First-principles data

At the PBEsol level, the Ga2NP (11-20) surface [R3m, no. 160] (7.0 Å thick film) shows an IP of 5.32 eV.
At the PBEsol level, the (100) surface of YCrO3 [Pnma] (11.0 Å film) (remark: not the ground state) shows an IP of 3.91 eV.
According to vdW-DF-cx, a (10-10) film of GaN (about 11 Å thick, with Sc for the outermost Ga) has an IP of 3.15 eV.
At the HSE06 level, the (010) face of cesium triiodide (CsI3) [Pnma, no. 62] (10.2 Å thick film) shows an IP of 6.16 eV.
At the r²SCAN level, the (11-20) surface of Pb2SnSe3 [P-3m1] (4.3 Å film) shows an IP of 4.77 eV.
According to PBE, the ordered CdSe0.25Te0.75 (010) surface [Cm, no. 8] (4.6 Å thick film) has an IP of 5.63 eV.
At the PBEsol level, the AsGaIn3N3 (11-20) surface [P3m1, no. 156] (3.6 Å thick film) shows an IP of 5.40 eV.
At the PBEsol level, the ordered Ga0.2Al0.8P (11-20) surface [R3m, no. 160] (7.7 Å thick film) shows an IP of 5.69 eV.
According to PBE, the (110) surface of cristobalite-like GeSe2 [I-42d] (14.3 Å film) has an IP of 5.89 eV.
At the LDA level, a 2D sheet of Pt2Se3Te3Zr [Cm, no. 8] (1-layer-thick film) (remark: doubtful) shows an IP of 4.68 eV.
At the LDA level, the (11-20) face of akimotoite (magnesium metasilicate) (9.4 Å thick film) shows an IP of 7.00 eV.
According to PBE, the AsGa3Sb2 (100) surface [Imm2, no. 44] (4.3 Å thick film) has an IP of 4.97 eV.
At the PBE level, the tetragonal strontium titanate (100) surface (11.1 Å thick film) shows an IP of 6.17 eV. In the lab, SrTiO3 (cubic perovskite, Pm-3m) shows an ionisation energy of 7.5 eV ((001) face, photoelectron spectroscopy).
According to PBE+D3(BJ), a sheet of 1T-HfSe2 [P-3m1] (4 layers) has an IP of 5.44 eV.
According to r²SCAN, the wolframite nickel tungstate (001) surface (9.8 Å thick film) (remark: not the ground state) has an IP of 6.85 eV.
At the PBE level, the (100) surface of YTaO4 [I-4m2] (6.0 Å film) shows an IP of 5.57 eV.
At the HSE06@PBE level, the (11-20) surface of PbSnSSe [R3m] (8.4 Å film) shows an IP of 4.74 eV.
According to HSE06@PBE, the AlIn2P3 (100) surface [Imm2, no. 44] (8.1 Å thick film) has an IP of 5.84 eV.
At the LDA level, the (111) surface of diamond-cubic Ge [Fd-3m] (13.1 Å film, hydrogen-capped) shows an IP of 3.95 eV.
At the r²SCAN level, the AlAs3Ga2 (010) surface [Imm2, no. 44] (12.1 Å thick film) shows an IP of 5.40 eV.
At the PBE level, the BaS2Te (100) surface [P-421m, no. 113] (14.4 Å thick film) shows an IP of 5.20 eV.
At the rev-vdW-DF2 level, a 2D sheet of PbSb2Te4 [R-3m, no. 166] (2 layers thick) shows an IP of 4.96 eV.
According to PBE, the C2Cs2Pt (11-20) surface [P-3m1, no. 164] (11.5 Å thick film) has an IP of 1.86 eV.
According to r²SCAN, a Cd-for-Al substitution (Cd_Al) in a sheet of aluminum monosulfide (AlS) (substitution level 1/18) (remark: doubtful) has an IP of 6.37 eV.